{"formula": "GeO2", "sg": "Ima2", "expt.": "GeO2 (P42/mnm): volume 9.21 Å³/atom (diffraction)", "xc": "r²SCAN", "volume [Å³ per atom]": 19}